DFT results

formula; symmetry; case; method; formation enthalpy [eV per atom]; observed
triclinic Cs₂Zn₃Nb₂S₉; P1; -; r²SCAN; -1.1; -
hexagonal LaZn₂; P6/mmm; -; r²SCAN; -0.4; LaZn2 (Imma): formation enthalpy = -101 kJ/mol (give or take 0.061, at 298 K, by solution calorimetry in tin)
NaSnPS; I212121; -; r²SCAN+rVV10; -0.5; -
orthorhombic WCr₂MnB₄; Imm2; nonmagnetic calculation; PBE; -0.4; -
tetragonal CuGaGeS₄; I-4; -; r²SCANh; -0.6; -
tetragonal LaIrGe; I4₁md; -; r²SCAN; -0.9; -
Cs2Sn5S11; P1; -; r²SCAN; -0.7; -
CsSrCl3; Pnma; -; PBE; -2.4; -
monoclinic Sr₂TeO₅; C2/m; -; PBE; -2.1; -
tetragonal Cs₂Sb; I4/m; -; r²SCAN+rVV10; -0.5; -
monoclinic Pb₃BeO₄; P2₁; -; HSE06; -1.3; -
BiBO3; R3c; -; HSE06; -1.8; -
orthorhombic Tb₂Cu₅Zn₂; Cmc2₁; nonmagnetic calculation; PBE; -0.2; -
SrIrTcO6; P-31c; -; r²SCAN; -1.7; -
rhombohedral Cr₃AsS₇; R3; -; r²SCAN; -0.6; -
Ca2CuZn2P3; P63/mmc; -; r²SCAN+rVV10; -0.9; -
β-Y₂NCl₃; -; -; r²SCAN; -2.5; -
cubic Fe₇Sb; Im-3m; -; r²SCAN; 0.1; -
orthorhombic ZnAlPSe; Pmc2₁; -; r²SCAN; -0.8; -
orthorhombic VMo₃Ni₂B₄; Amm2; -; r²SCAN; -0.5; -
orthorhombic LiAgO₂; Imm2; -; r²SCAN+rVV10; -0.8; -
tetragonal MoNi₅Be₂; I4/mmm; -; r²SCAN; -0.2; -
cubic MnP; Fm-3m; -; r²SCAN; -0.5; MnP (CoP type): formation enthalpy = -23 kcal/mol (298 K)
trigonal ScAlBC; P-3m1; -; r²SCAN; -0.6; -
BaFeAs2; Imm2; -; r²SCAN; -0.8; -
hexagonal YPtIn; P-62m; nonmagnetic calculation; r²SCAN; -1.1; -
tetragonal Li₆SmRh; P4mm; -; r²SCAN; -0.1; -
K3Co2H9; R3m; no spin; r²SCAN; -0.2; -
rhombohedral Al₃RhO₆; R32; -; r²SCAN+rVV10; -2.7; -
Li2PbF6; P42/mnm; -; HSEsol; -2.5; -
rhombohedral TlMn₃CrO₈; R-3m; -; r²SCAN; -2.0; -
orthorhombic PbC₈Bi; Pmmm; -; r²SCAN+rVV10; 0.1; -